Computed values

Compound  Symmetry  System  Theory  Result  measured
ordered PbZr<sub>0.5</sub>Ti<sub>0.5</sub>O<sub>3</sub>  Pm  -  GGA-PBE  lattice constant a 4.034 Å; lattice constant b 7.987 Å; lattice constant c 4.451 Å  -
Pd1 Ru1 Si4  R-3m  substitutional arsenic on the silicon site (10-fold site), with 25% arsenic  GGA-PBEsol  lattice constant a 4.070 Å; lattice constant c 19.95 Å; mean distance from the doped site to its 10 nearest neighbours 2.733 Å; change in volume per atom 4.216 %  -
ordered Mg<sub>0.5</sub>Zn<sub>0.5</sub>O  R-3m  substitutional chlorine on the oxygen site, 1 out of 14  GGA-PBE  lattice constant a 3.115 Å; lattice constant c 15.18 Å; mean distance from the doped site to its 6 nearest neighbours 2.454 Å; change in volume per atom 7.454 %  -
Ga3 Nb2 Zr3  P6<sub>3</sub>/mcm  substitutional cadmium on the gallium site, 1 out of 12  GGA-PBEsol  lattice constant a 7.970 Å; lattice constant c 5.373 Å; mean distance from the doped site to its 11 nearest neighbours 2.916 Å; change in volume per atom 0.799 %  -
C5 Si3  P-43m  -  GGA-PBEsol  lattice constant a 4.183 Å  -
BaFe2PAs  I4mm  Cs substituting for Ba, 1 in 5  r²SCAN  lattice constant a 3.834 Å; lattice constant c 12.91 Å; mean distance from the doped site to its 22 nearest neighbours 3.695 Å; change in volume per atom 2.073 %  -
fluorite-type strontium difluoride  -  substitutional sulfur on the fluorine site, 1 out of 16  r²SCAN  lattice constant a 5.913 Å; mean distance from the doped site to its 4 nearest neighbours 2.724 Å; change in volume per atom 6.118 %  -
C1 Hf2 O1  R-3m  -  GGA-PBE  lattice constant a 3.255 Å; lattice constant c 16.09 Å  -
KO<sub>3</sub>Cl phase II  R3m  -  r²SCAN  lattice constant a 5.750 Å; density 2.558 g/cm³; mean distance to the nearest neighbour 1.769 Å; shortest distance between two atoms 1.494 Å  KO3Cl (monoclinic, P21/m): density = 2.32 g/cm³ (specific gravity)
Ag6AlSb  Pmm2  -  GGA-PBEsol  lattice constant a 4.663 Å; lattice constant b 5.954 Å; lattice constant c 5.029 Å; density 9.467 g/cm³; mean distance to the nearest neighbour 2.849 Å; mean distance from Al to its 12 nearest neighbours 2.882 Å  -
4H-carborundum  P6<sub>3</sub>mc  substitutional nitrogen on the carbon site (site 1 of 2), 1 out of 16  GGA-PBEsol  lattice constant a 3.078 Å; lattice constant c 10.04 Å; mean distance from the doped site to its 4 nearest neighbours 1.915 Å; change in volume per atom -0.567 %  -
LaRu2Al2B  P4/mmm  Co substituting for Ru, 1 in 8  GGA-PBE  lattice constant a 4.191 Å; lattice constant c 5.706 Å; mean distance from the doped site to its 2 nearest neighbours 2.046 Å; change in volume per atom -1.137 %  -
NaYAsBr  R3m  -  LDA  lattice constant a 4.123 Å; lattice constant c 20.62 Å; density 4.378 g/cm³; mean distance to the nearest neighbour 2.841 Å; shortest distance between two atoms 2.721 Å  -
rock-salt EuS  Fm-3m  Sb substituting for S, 12.5% Sb  GGA-PBE  lattice constant a 5.933 Å; mean distance from the doped site to its 6 nearest neighbours 3.046 Å; change in volume per atom 5.086 %  -
ordered Ga<sub>0.5</sub>Al<sub>0.5</sub>P<sub>0.5</sub>Sb<sub>0.5</sub>  P3m1  substitutional germanium on the gallium site, 1 out of 9  GGA-PBE  lattice constant a 4.143 Å; lattice constant c 6.784 Å; mean distance from the doped site to its 4 nearest neighbours 2.586 Å; change in volume per atom 0.460 %  -
InBi (indium monobismuthide)  P6<sub>3</sub>/mmc  -  GGA-PBE  lattice constant a 4.333 Å; lattice constant c 7.841 Å; density 8.435 g/cm³; mean distance to the nearest neighbour 3.178 Å; shortest distance between two atoms 3.178 Å  -
ordered HgS<sub>0.75</sub>Te<sub>0.25</sub>  P-4m2  substitutional bismuth on the mercury site (next to 4 S), with 25% bismuth  GGA-PBEsol  lattice constant a 4.611 Å; lattice constant c 11.19 Å; mean distance from the doped site to its 4 nearest neighbours 2.699 Å; change in volume per atom 7.551 %  -
AgCuS (copper silver sulfide)  Cmcm  -  GGA-PBEsol  lattice constant a 3.905 Å; lattice constant b 6.728 Å; lattice constant c 8.051 Å  a = 4.06, b = 6.66, c = 7.99 Å (diffraction, on the paper's own axes)
Ag2ZnSnO4  P-3m1  Mg substituting for Ag, 25% Mg  GGA-PBEsol  lattice constant a 3.237 Å; lattice constant c 12.38 Å; mean distance from the doped site to its 2 nearest neighbours 1.963 Å; change in volume per atom 1.028 %  -
ordered WSe<sub>1.25</sub>Te<sub>0.75</sub>  Cm  -  PBE+D3(BJ)  lattice constant a 27.11 Å; lattice constant b 3.361 Å; lattice constant c 5.800 Å  -
Al1 N4 Ti3  P-43m  -  r²SCAN  lattice constant a 4.540 Å  -
ordered CdSe<sub>0.5</sub>S<sub>0.25</sub>Te<sub>0.25</sub>  Pmm2  substitutional phosphorus on the selenium site, with 25% phosphorus  r²SCAN  lattice constant a 4.285 Å; lattice constant b 8.669 Å; lattice constant c 6.224 Å; mean distance from the doped site to its 4 nearest neighbours 2.508 Å; change in volume per atom -1.767 %  -
C1 Hf2 N1  C2/m  -  GGA-PBE  lattice constant a 16.62 Å; lattice constant b 3.203 Å; lattice constant c 5.513 Å  -
ordered Hf<sub>0.25</sub>Ti<sub>0.75</sub>Si  Pm  -  GGA-PBEsol  lattice constant a 5.035 Å; lattice constant b 3.651 Å; lattice constant c 6.566 Å  -
Mo1 N2 Ti3  Imm2  -  LDA  lattice constant a 4.110 Å; lattice constant b 4.115 Å; lattice constant c 8.471 Å; density 6.203 g/cm³; mean distance to the nearest neighbour 1.998 Å; shortest distance between two atoms 1.960 Å  -
As1 Au1 Ca2  Immm  with -3% equibiaxial strain parallel to (110) in the ordered crystal's frame  GGA-PBEsol  lattice constant a 4.904 Å; lattice constant b 5.171 Å; lattice constant c 6.936 Å  -
As1 Li1 Se2  C2/m  -  r²SCAN  lattice constant a 7.894 Å; lattice constant b 7.962 Å; lattice constant c 5.742 Å  -
Zr3Mo3Si2  R32  Zn substituting for Si, under -2% of biaxial strain in the (0001) plane ({111} on the underlying cubic axes), 12.5% Zn  GGA-PBEsol  lattice constant a 7.100 Å; lattice constant c 8.970 Å; mean distance from the doped site to its 12 nearest neighbours 2.883 Å; change in volume per atom 0.505 %  -
ordered Cu<sub>2</sub>Sb<sub>0.5</sub>As<sub>0.5</sub>  P4mm  substitutional silicon on the arsenic site, 1 out of 4  GGA-PBEsol  lattice constant a 3.850 Å; lattice constant c 5.943 Å; mean distance from the doped site to its 9 nearest neighbours 2.559 Å; change in volume per atom -0.929 %  -
ordered Ba<sub>0.5</sub>Sr<sub>0.5</sub>TiO<sub>3</sub>  R3m  substitutional tin on the titanium site (site 1 of 2), 1 out of 6  GGA-PBEsol  lattice constant a 5.611 Å; lattice constant c 13.77 Å; mean distance from the doped site to its 6 nearest neighbours 2.052 Å; change in volume per atom 1.354 %  -
ordered InTe<sub>0.5</sub>S<sub>0.5</sub>  -  sheet  GGA-PBEsol  lattice constant a 4.063 Å; mean distance to the nearest neighbour 2.676 Å; height between the outermost atoms 5.337 Å; mean distance from S to its 3 nearest neighbours 2.573 Å  -
CdS (cadmium(II) sulfide)  R3m  substitutional copper on the cadmium site, biaxial ε<sub>∥</sub> = -0.75% on (111), doping level 1/16  GGA-PBEsol  lattice constant a 4.094 Å; lattice constant c 9.988 Å; mean distance from the doped site to its 4 nearest neighbours 2.286 Å; change in volume per atom -1.532 %  -